First-principles data

formula, symmetry, case, functional, remark, result, measured
intermetallic MnFe3, No. 25, +1.6% isotropic strain within the (010) plane, MEAM (force field), -, total energy per atom referenced to zero strain 4.545 meV per atom; mean in-plane stress (negative in compression) 3.695 GPa, -
ZnGe2HfO5, No. 156, -, LDA, doubtful: it includes the strain energy of another functional's geometry, ΔH_f -1.92 eV atom⁻¹, -
hafnium tantalum niobium nitride (HfTaNb2N4), No. 10, P = 2.5 GPa, r2SCAN, -, unit-cell parameter a 5.411 Å; b-axis lattice constant 3.130 Å; lattice parameter c 5.427 Å; ρ_calc 11.52 g/cm3; mean NN distance 2.194 Å; shortest Hf–neighbor distance in the first coordination shell 2.190 Å, -
scandium aluminum antimonide (ScAl2Sb3), No. 187, -, PBEsol, -, D(E) averaged from about 0.2 eV below to about 0.2 eV above E_F 0.475 states/eV per atom, -
Ag2Se (silver selenide), No. 63, unrelaxed symmetry: Cmcm, r2SCAN, -, polycrystalline shear modulus in the Voigt-Reuss-Hill approximation 9.05 GPa; isotropic Young's modulus in the Voigt–Reuss–Hill (VRH) scheme 24.67 GPa; Voigt-Reuss-Hill Poisson ratio ν_VRH 0.363; polycrystalline longitudinal sound velocity 2.431 km s⁻¹; transverse wave speed c_T in a polycrystalline solid 1.127 km s⁻¹; Debye temperature from elastic constants 133.1 K, Ag2Se (P212121): Debye temperature 141 K (298 K)
hcp rhenium, -, P = 5 GPa, r2SCAN, -, mean atomic volume 14.5 Å³/atom, Re (P63/mmc) at ambient pressure: volume 14.71 Å³/atom (diffraction)
B3N2P, No. 44, applied [001]–[100] shear of +4.5%, PBE, without LO-TO splitting, highest optical phonon frequency at Γ 988 cm^-1, -
wurtzite AlSb, P63mc, -1.2% biaxial strain in the (0001) plane, MACE-MPA-0 (machine-learned potential), -, mean atomic volume 29.5 Å³/atom, unstrained AlSb (F-43m): volume 28.86 Å³/atom (diffraction)